With AM05, we obtain for NH4Cl phase III an isotropic shear modulus of 12.4 GPa, a polycrystalline Young's modulus E of 31.5 GPa, an isotropic Poisson's ratio of 0.270, a stiffness matrix element C11 of 43.5 GPa, a stiffness matrix element C12 of 12.5 GPa and a stiffness matrix element C13 of 12.5 GPa.

Calculations on AgTe [Pnma, #62] with PBE0 yield a heat of formation of -0.14 eV/atom.

Calculations on BaV2O6·H2O [P2_12_12_1, #19] with vdW-DF2 yield a V/N of 14.6 Å³ per atom.

With LAK, we obtain for hexagonal HoMnO3 [P6_3cm, #185] a V/N of 12.6 Å³ per atom. As measured, it has a volume of 12.43 Å³/atom (diffraction).

Calculations on hexagonal Laves phase GdRu2 with r²SCAN+rVV10 yield a spin moment per Gd atom of 7.17 Bohr magnetons and a spin moment per Ru atom of 0.61 Bohr magnetons.

Calculations on CuFeS2 [I-42d] with LAK yield a heat of formation of -0.63 eV/atom. Measurements on it find a formation enthalpy of -194 kJ/mol (at 298.15 K, from equilibrium measurements).

With vdW-DF-cx, we obtain for alpha-NbO2 [I4_1/a, #88] a heat of formation of -2.65 eV/atom. As measured, it has a formation enthalpy of -796.2 kJ/mol (298 K).

With G0W0 from HSE06, we obtain for defect chalcopyrite HgIn2Te4 (structure relaxed with r2SCAN+rVV10) a computed energy band gap of 1.57 eV. In experiments on it, the band gap is 0.86 eV (defect chalcopyrite (uncertain), 298 K).

Calculations on rock-salt MgS [Fm-3m, #225] with PBE0 yield a K0 of 80 GPa. Measurements on it find a bulk modulus of 78.9 GPa.

Calculations on rock-salt NbC with vdW-DF2 yield a K0 of 259 GPa. Measurements on it find a bulk modulus of 320 GPa (298 K, isothermal).

Calculations on orthorhombic perovskite NdScO3 with vdW-DF-cx yield a K0 of 172 GPa.

Calculations on monazite LaPO4 with HSE yield a computed direct gap Eg^dir of 7.57 eV. Experimentally, it has a band gap of 8.7 eV.

Calculations on Na2Ti3O7 [P2_1/m, #11] (geometry optimized with r2SCAN) with PBE0 yield a computed energy band gap of 5.58 eV. As measured, it has an optical gap of 3.7 eV (pristine, undoped, UV-vis diffuse reflectance).

Calculations on cubic Laves phase CeAl2 with PBE+D3 yield a heat of formation of -0.43 eV/atom. Experimentally, it has a formation enthalpy of -0.5182 eV/atom (powder, 300 K, direct isoperibol calorimetry).

With MS2, we obtain for Tb4GaSbS9 [Aea2, #41] a V/N of 21.8 Å³ per atom. Experimentally, it has a volume of 21.94 Å³/atom (293 K, diffraction).

With LAK, we obtain for K2Cd(CN)4 [Fd-3m, #227] a V/N of 23.8 Å³ per atom. In experiments on K2Cd(CN)4 (Fd-3m), the volume is 24.06 Å³/atom (diffraction).

With HSE, we obtain for Ba5In4Te4S7 [Imm2, #44] a computed energy band gap of 2.09 eV. Experiment gives it a band gap of 2.13 eV (optical absorption edge).

With SCAN, we obtain for Cs2KMnF6 [Fm-3m] an isotropic shear modulus of 19.3 GPa, a polycrystalline Young's modulus E of 50.3 GPa, an isotropic Poisson's ratio of 0.300, a stiffness matrix element C11 of 76.8 GPa, a stiffness matrix element C12 of 24.6 GPa and a stiffness matrix element C13 of 24.6 GPa.

Calculations on Tl3VS4 [I-43m, #217] with vdW-DF3-opt2 yield a computed direct gap Eg^dir of 1.88 eV. Experiment gives it a band gap of 1.8 eV.

Calculations on C1b MnPtSn with GGA-PBEsol yield a magnetization M of 1.18 μB/atom. As measured, it has a saturation moment per atom of 1.14 μB (C1b).

With G0W0 from HSE06, we obtain for ZnIn2Te4 [I-4, #82] (structure relaxed with r2SCAN+rVV10) a computed energy band gap of 2.06 eV. Experimentally, it has a band gap of 1.4 eV (roughly, a direct gap, at an unstated temperature, by optical absorption).

Calculations on Ge-I with r²SCAN+rVV10 yield a stiffness matrix element C33 of 129 GPa, a stiffness matrix element C44 of 67.9 GPa and a stiffness matrix element C66 of 67.9 GPa. Experimentally, it has a C44 of 66.8 GPa (single crystal, 298 K).

Calculations on Cs2HgSn3Se8 [P2_12_12_1, #19] with LAK yield a computed energy band gap of 1.60 eV. Experimentally, it has a band gap of 1.96 eV (orthorhombic).

Calculations on delta-CsSnI3 with vdW-DF3-opt2 yield a heat of formation of -0.98 eV/atom.

With r²SCAN+D3, we obtain for delafossite AgInO2 a unit-cell edge length a of 3.269 Å and a lattice parameter c of 18.922 Å. Experiment gives it a = 3.277, c = 18.887 Å (3-layer polytype, powder XRD).

With r²SCAN-L, we obtain for C14 Laves phase NbFe2 [P6_3/mmc, #194] a heat of formation of -0.12 eV/atom. In the lab, NbFe2 (P63/mmc) shows a formation enthalpy of -11.1 kcal/mol, or -0.16 eV/atom (298 K).

Calculations on orthorhombic ZnAs with r²SCAN+rVV10 yield a binding energy per atom relative to free atoms of 2.56 eV/atom.

With r²SCAN+rVV10, we obtain for K2Mn(SO4)2·2H2O [P-1, #2] a heat of formation of -1.68 eV/atom. In the lab, K2Mn(SO4)2(H2O)2 (phase not stated) shows a formation enthalpy of -743.7 kcal/mol (298 K).

With PBE0, we obtain for RbTbSe2 [R-3m, #166] (remark: 4f levels left out) a computed direct gap Eg^dir of 4.23 eV.

Calculations on chalcopyrite AgGaTe2 with vdW-DF2 yield a heat of formation of -0.29 eV/atom. Measurements on AgGaTe2 (I-42d) find a formation enthalpy of -119.6 kJ/mol (298 K, EMF).

With DFT-LDA, we obtain for Cu2MgSiS4 [Pmn21] a unit-cell edge length a of 7.446 Å, a unit-cell edge length b of 6.280 Å and a lattice parameter c of 6.074 Å. As measured, it has a = 7.563, b = 6.448, c = 6.179 Å (293 K, diffraction, on the paper's own axes).

Calculations on CsInTe2 [C2/c, #15] with HSE06, corrected for spin-orbit coupling yield a computed direct gap Eg^dir of 1.96 eV.